Q: What does SevenNet-l3i5 (machine-learned potential) give for TiN?
A: The shear modulus (Hill average) is 140.2 GPa, the Young's modulus (Hill average) is 362.3 GPa, the elastic constant C11 is 509.5 GPa, the elastic constant C12 is 180.5 GPa, the elastic constant C44 is 126.0 GPa and the Poisson's ratio (Hill average) is 0.292.
In experiments on it, the shear modulus is 192 GPa (cubic), the Young's modulus is 345 GPa, the C11 is 625 GPa (cubic), the C12 is 165 GPa (cubic), the C44 is 163 GPa (cubic) and the Poisson's ratio is 0.25.

Q: What does PET-OMat-S (machine-learned potential) give for BaLu2Zr in No. 187?
A: The shear modulus (Hill average) is 8.42 GPa, the Young's modulus (Hill average) is 23.32 GPa, the elastic constant C11 is 60.75 GPa, the elastic constant C12 is 32.69 GPa, the elastic constant C13 is 16.29 GPa and the elastic constant C33 is 55.64 GPa.

Q: What does SevenNet-l3i5 (machine-learned potential) give for NaLi2F3 in No. 71?
A: The shear modulus (Hill average) is 32.47 GPa and the Young's modulus (Hill average) is 81.21 GPa.

Task: estimate the DFT-PBEsol result for Ba2HfO4 in No. 139.
Answer: shear modulus (Hill average) 63.08 GPa, Young's modulus (Hill average) 161.3 GPa, elastic constant C11 250.8 GPa, elastic constant C12 57.28 GPa and elastic constant C13 68.40 GPa

Task: estimate the PET-OMat-S (machine-learned potential) result for ordered Hf0.5Zr0.5MoO4 in No. 47.
Answer: shear modulus (Hill average) 133.9 GPa and Young's modulus (Hill average) 341.0 GPa

Q: What does GFN1-xTB (tight binding) give for ordered Si0.5Sn0.5 in No. 51?
A: The shear modulus (Hill average) is 22.95 GPa, the Young's modulus (Hill average) is 62.08 GPa, the Poisson's ratio (Hill average) is 0.352, the Vickers hardness (empirical estimate) is 3.466 GPa, the longitudinal speed of sound in a polycrystal is 4.715 km/s and the transverse speed of sound in a polycrystal is 2.250 km/s.

Q: What does MACE-MPA-0 (machine-learned potential) give for Mg3Zn2CdSe6 in No. 157?
A: The shear modulus (Hill average) is 18.71 GPa, the Young's modulus (Hill average) is 49.59 GPa, the elastic constant C11 is 74.81 GPa, the elastic constant C12 is 38.56 GPa, the elastic constant C13 is 29.40 GPa and the elastic constant C33 is 81.24 GPa.

Q: What does DFT-PBEsol give for cubic WO3?
A: The shear modulus (Hill average) is 130.6 GPa, the Young's modulus (Hill average) is 333.0 GPa, the elastic constant C11 is 648.3 GPa, the elastic constant C12 is 45.89 GPa and the elastic constant C44 is 68.76 GPa.

Q: What does MACE-MPA-0 (machine-learned potential) give for ordered AlSb0.2As0.8 in No. 160?
A: The shear modulus (Hill average) is 31.55 GPa, the Young's modulus (Hill average) is 82.95 GPa, the elastic constant C11 is 123.2 GPa, the elastic constant C12 is 52.22 GPa, the elastic constant C13 is 46.66 GPa and the elastic constant C33 is 133.1 GPa.

Task: estimate the PET-MAD-S 1.6 (machine-learned potential) result for ordered In0.25Ga0.75Sb in No. 115.
Answer: shear modulus (Hill average) 26.01 GPa, Young's modulus (Hill average) 65.68 GPa, elastic constant C11 85.44 GPa, elastic constant C12 17.56 GPa, elastic constant C13 34.71 GPa and elastic constant C33 70.32 GPa

Q: What does SevenNet-l3i5 (machine-learned potential) give for beta-ZrSi?
A: The shear modulus (Hill average) is 62.31 GPa, the Young's modulus (Hill average) is 158.8 GPa, the energy relative to the Pnma structure is -2.23 meV/atom, the Poisson's ratio (Hill average) is 0.274, the longitudinal speed of sound in a polycrystal is 6.007 km/s and the transverse speed of sound in a polycrystal is 3.350 km/s.

Task: estimate the PET-OMAD-S (machine-learned potential) result for KSrBr3 in No. 127.
Answer: shear modulus (Hill average) 7.44 GPa, Young's modulus (Hill average) 19.80 GPa, elastic constant C11 25.02 GPa, elastic constant C12 20.29 GPa, elastic constant C13 7.91 GPa and elastic constant C33 54.78 GPa

Task: estimate the DFT-PBE result for rock-salt InN (with the lattice vectors of HfN).
Answer: shear modulus (Hill average) 132.9 GPa, Young's modulus (Hill average) 341.4 GPa, elastic constant C11 442.5 GPa, elastic constant C12 175.6 GPa and elastic constant C44 132.5 GPa

Q: What does MACE-MPA-0 (machine-learned potential) give for HfZrPdP in No. 11?
A: The shear modulus (Hill average) is 51.64 GPa, the Young's modulus (Hill average) is 139.1 GPa, the Poisson's ratio (Hill average) is 0.347, the longitudinal speed of sound in a polycrystal is 4.793 km/s, the transverse speed of sound in a polycrystal is 2.319 km/s and the elastic Debye temperature is 298.3 K.

Q: What does SevenNet-l3i5 (machine-learned potential) give for Ta4AlTe8 in No. 216?
A: The shear modulus (Hill average) is 24.15 GPa, the Young's modulus (Hill average) is 63.76 GPa, the elastic constant C11 is 91.45 GPa, the elastic constant C12 is 42.76 GPa and the elastic constant C44 is 24.03 GPa.

Q: What does DFT-PBE give for GaAs in F-43m (on the lattice of GaP)?
A: The shear modulus (Hill average) is 44.49 GPa, the Young's modulus (Hill average) is 117.2 GPa, the elastic constant C11 is 146.0 GPa, the elastic constant C12 is 87.88 GPa and the elastic constant C44 is 59.20 GPa.
Experimentally, unstrained GaAs (F-43m) has a shear modulus of 46.6 GPa, a Young's modulus of 117 GPa and a C44 of 60 GPa. Experimentally, unstrained GaAs (cubic, F-43m) has a C11 of 119 GPa (298 K). Experimentally, unstrained GaAs (zincblende, F-43m) has a C12 of 53.2 GPa (single crystal, pure).

Q: What does PET-OMat-S (machine-learned potential) give for FePtPdNi in No. 65?
A: The shear modulus (Hill average) is 63.60 GPa and the Young's modulus (Hill average) is 168.1 GPa.

Task: estimate the DFT-PBEsol result for In2GaP3 in No. 119 (with the lattice vectors of In2GaAs3) (remark: doubtful: a control may not isolate what it is meant to, or may not be quite as described).
Answer: shear modulus (Hill average) 33.90 GPa, Young's modulus (Hill average) 79.52 GPa, elastic constant C11 89.81 GPa, elastic constant C12 6.79 GPa, elastic constant C13 24.14 GPa and elastic constant C33 75.15 GPa

Task: estimate the MACE-MPA-0+D3(BJ) (machine-learned potential) result for YSc2In2N5 in No. 71.
Answer: shear modulus (Hill average) 119.7 GPa, Young's modulus (Hill average) 295.0 GPa, Poisson's ratio (Hill average) 0.232, longitudinal speed of sound in a polycrystal 7.330 km/s, transverse speed of sound in a polycrystal 4.329 km/s and elastic Debye temperature 616.3 K

Q: What does MACE-MPA-0 (machine-learned potential) give for ScNiBi in F-43m (on the lattice of YNiBi)?
A: The shear modulus (Hill average) is 39.08 GPa, the Young's modulus (Hill average) is 95.47 GPa, the elastic constant C11 is 110.2 GPa, the elastic constant C12 is 30.68 GPa, the elastic constant C44 is 38.64 GPa and the Poisson's ratio (Hill average) is 0.222.

Q: What does spline MEAM (force field) give for Si in C2/m?
A: The shear modulus (Hill average) is 31.43 GPa, the Young's modulus (Hill average) is 85.20 GPa, the Poisson's ratio (Hill average) is 0.355, the Vickers hardness (empirical estimate) is 4.746 GPa, the longitudinal speed of sound in a polycrystal is 7.816 km/s and the transverse speed of sound in a polycrystal is 3.703 km/s.
Experiment gives Si (Fd-3m) a shear modulus of 64.5 GPa, a Young's modulus of 170 GPa (single crystal, LSI chip), a Poisson's ratio of 0.23 (substrate), a microindentation hardness of 1150 kgf/mm², or 11.28 GPa, a longitudinal speed of sound of 8.43 km/s (approximate) and a transverse speed of sound of 5.84 km/s.

Q: What does SevenNet-l3i5 (machine-learned potential) give for In4Al2P3As3 in No. 156?
A: The shear modulus (Hill average) is 29.93 GPa, the Young's modulus (Hill average) is 76.84 GPa, the elastic constant C11 is 102.3 GPa, the elastic constant C12 is 39.06 GPa, the elastic constant C13 is 35.19 GPa and the elastic constant C33 is 109.6 GPa.

Q: What does GFN1-xTB (tight binding) give for Ga4SnO8 in C2/m?
A: The shear modulus (Hill average) is 41.23 GPa, the Young's modulus (Hill average) is 109.7 GPa, the Poisson's ratio (Hill average) is 0.331, the longitudinal speed of sound in a polycrystal is 5.288 km/s, the transverse speed of sound in a polycrystal is 2.661 km/s and the elastic Debye temperature is 393.2 K.

Q: What does PET-OMat-S (machine-learned potential) give for ordered Hf0.5Zr0.5Mo2N3 in No. 146?
A: The shear modulus (Hill average) is 152.2 GPa, the Young's modulus (Hill average) is 388.9 GPa, the elastic constant C11 is 407.5 GPa, the elastic constant C12 is 185.8 GPa, the elastic constant C13 is 216.3 GPa and the elastic constant C33 is 630.5 GPa.